Calculated properties

## Al2BeSiO6 (No. 62)
r²SCAN+rVV10 results
E_form: -3.15 eV/atom

## Sn2LiNaN2 (No. 26)
r²SCAN+rVV10 results
E_form: -0.26 eV/atom

## TiLaClF6 (No. 194)
HSE06 hybrid DFT results
theoretical minimum direct band gap: 3.97 eV
theoretical band gap with SOC: 3.91 eV

## RuZnGa2 (Fm-3m)
r2SCAN meta-GGA results
volume: 14.1 A^3/atom

## SnHfO4 (No. 13)
TASK results
theoretical direct–fundamental bandgap difference (TASK): 0.08 eV

## Hf8CuC4S8 (No. 156)
r2SCAN meta-GGA results
magnetic moment per atom: 0.00 μB/atom

## Sc2SiAs(110) surface (No. 141)
r2SCAN meta-GGA results
surface energy σ: 0.91 J/m2

## Al10Zn3Ca3Te20 (No. 1)
r2SCAN meta-GGA results
volumetric mass density: 4.58 g/cc
E_coh: 3.29 eV/atom

## BaSi2O5 (Pnma)
r²SCAN+rVV10 results
E_form: -3.21 eV/atom
expt.: formation enthalpy -609 kcal/mol, or -3.301 eV/atom (298 K)

## Cd2SbN3 (No. 36)
r²SCAN+rVV10 results
volume: 15.6 A^3/atom

## sodium oxide (No. 225)
evGW0 results
theoretical band-gap energy: 4.92 eV

## Ni2Co3La (No. 191), compare: mixture
DFT (PBEsol) results
PBEsol equilibrium volume: 13.78 A^3/atom
energy of formation ΔEf (GGA-PBEsol): -0.084 eV/atom
maximum local magnetic moment (PBEsol): 1.47 Bohr magnetons

## BaPdSi (P213), (210) surface
r2SCAN meta-GGA results
E_vac − EF: 3.01 eV

## LuScAs2 (P63mc)
r2SCAN meta-GGA results
E_form: -1.59 eV/atom

## Zn8B12O25 (No. 215)
r²SCAN+rVV10 results
volumetric mass density: 4.32 g/cc
formation energy ΔEcp relative to the most competing phases: 17 meV atom⁻¹
E_coh: 5.86 eV/atom

## Rb3IrO5 (Cmcm)
r2SCAN meta-GGA results
shear modulus G: 17 GPa
tensile modulus: 44 GPa

## Sr2IrSi (Amm2)
r²SCAN+rVV10 results
shear modulus G: 23 GPa
tensile modulus: 60 GPa

## ZrHf2ScN5(130) surface (No. 63)
r2SCAN meta-GGA results
ionization potential: 3.74 eV

## Ag15Cd4O20 (R3c), (10-11) surface
r2SCAN meta-GGA results
surface energy σ: 0.81 J/m2

## pyrochlore lutetium titanate (No. 227), compare: structure
DFT-LDA results
DFT-LDA atomic volume: 10.92 A^3/atom
LDA formation energy: -3.653 eV/atom

## Sc2Si (No. 140)
r2SCAN meta-GGA results
remark: the magnetic order is undecided
magnetic moment per atom: 0.60 μB/atom

## Mo2GeC(20-21) surface (No. 194)
r2SCAN meta-GGA results
surface energy σ: 1.58 J/m2

## Ti4Ge7TcF32 (Pm)
r²SCAN+rVV10 results
volume: 14.4 A^3/atom

## Sc2TeS2 (No. 70)
r2SCAN meta-GGA results
compression modulus: 57 GPa

## Ti10N13 (No. 12)
r2SCAN meta-GGA results
magnetic moment per atom: 0.00 μB/atom

## HgAs2O6 (P-31m), (10-10) surface
r2SCAN meta-GGA results
surface energy σ: 0.77 J/m2

## beta-tin tungstate
r2SCAN meta-GGA results
compression modulus: 19 GPa
expt.: bulk modulus 22.9 GPa (powder, synchrotron XRD in a diamond-anvil cell)

## Ga3Fe7(100) surface (No. 12)
r2SCAN meta-GGA results
E_vac − EF: 4.10 eV

## indium arsenate (No. 60)
r²SCAN+rVV10 results
E_form: -1.67 eV/atom
expt.: InAsO4 (phase not stated): formation enthalpy -233.8 kcal/mol (298 K)

## Y2Bi12GeRuO24 (R-3)
r2SCAN meta-GGA results
shear modulus G: 30 GPa
tensile modulus: 78 GPa

## TiSrBaO4 (No. 62), La(Sr) defect
the study of a defect (r²SCAN, against HSE06's band edges) results
mid-gap defect formation energy in the most favourable chemical-potential limit: -2.27 eV

## K2N2O5 (No. 11)
r2SCAN meta-GGA results
self-trapping energy EST of a hole: 1.49 eV
hole polaron level above the VBM: 3.07 eV